Calculated properties

- lanthanum sesquiselenide [R3̄c, #167]: r²SCAN wavenumber of the lowest-lying optical phonon at the Brillouin zone centre (negative if imaginary) 51.86 1/cm, average ε∞ 5.979, static refractive index n(0) averaged over directions 2.445, optical birefringence (extraordinary minus ordinary) -0.035
- MgAs2 [I4122]: PET-MAD-S 1.6 (machine-learned potential) VRH shear modulus G 19.00 GPa, isotropic Young's modulus in the Voigt–Reuss–Hill (VRH) scheme 48.83 GPa, elastic tensor component C11 49.42 GPa, elastic tensor component C12 34.83 GPa, elastic tensor component C13 24.62 GPa, elastic tensor component C33 74.73 GPa
- ordered CuHgInTe₀.₅S₂.₅ [P1, #1]: r²SCAN cell volume per atom 24.2 A^3/atom
- indium niobate [F4̄3m, #216]: SCAN+rVV10 cell volume per atom 29.2 A^3/atom; vs lab value: InNbO4 (P2/c): volume = 11.96 Å³/atom (diffraction)